First-principles data

Task: estimate the DFT (PBEsol) result for KAgHgS2 (space group C2/m) (+1.5% biaxial strain in the (010) plane).
Answer: volume 26.9 Å³/atom

Task: estimate the rVV10 result for C11H20N2O3 (space group P1, #1) (remark: doubtful: the cell isn't fully relaxed).
Answer: electron effective mass 3.08 m_e

Task: estimate the HSE12s result for Hf4Fe3Ir (space group P4/mmm, #123) (remark: doubtful).
Answer: volume 18.1 Å³/atom

Task: estimate the DFT-LDA result for β-Lu2Si2O7 (at p = 3 GPa).
Answer: calculated band gap 4.57 eV
When Lu2Si2O7 (C2/m) at ambient pressure is measured, the optical gap is 7.15 eV (10 K, exciton peak in synchrotron VUV luminescence excitation).

Q: What does hybrid DFT (HSE06) give for Ni6Ga2Cd (space group C2/m, #12)?
A: The density of states within about 0.2 eV of the Fermi level is 0.443 states/eV per atom.

Q: What does hybrid DFT (HSE06) give for PdAgSn6 (space group R-3, #148)?
A: The density of states within about 0.2 eV of the Fermi level is 0.382 states/eV per atom.

Q: What does WC give for Cu3Mg (space group Pm-3m, #221) (keeping the Cu3Ag lattice)?
A: The density of states within about 0.2 eV of the Fermi level is 0.310 states/eV per atom.

Q: What does DFT (PBEsol) give for KCdBiBr6 (space group P312, #149)?
A: The formation energy is -1.15 eV/atom.

Task: estimate the MACE-MPA-0 (machine-learned potential) result for In5SnAsP2Te (space group P1, #1).
Answer: bulk modulus 47 GPa

Task: estimate the TPSS result for Mg2Rh3Pt (space group R-3m, #166) (at p = 2.5 GPa).
Answer: density of states within about 0.2 eV of the Fermi level 0.622 states/eV per atom

Q: What does DFT (r2SCAN) give for Au9InSn2 (space group P-6m2, #187) (biaxially strained by +1.5% in the (0001) plane)?
A: The strain normal to the (0001) plane is -1.812 %.

Task: estimate the hybrid DFT (HSE06) result for MgIn2O4 (space group Cmce, #64).
Answer: density 6.117 g/cm³, mean distance to the nearest neighbour 2.051 Å, lattice constant a 5.660 Å, lattice constant b 11.39 Å, lattice constant c 5.354 Å and mean distance from the In site to its 4 nearest neighbours 2.081 Å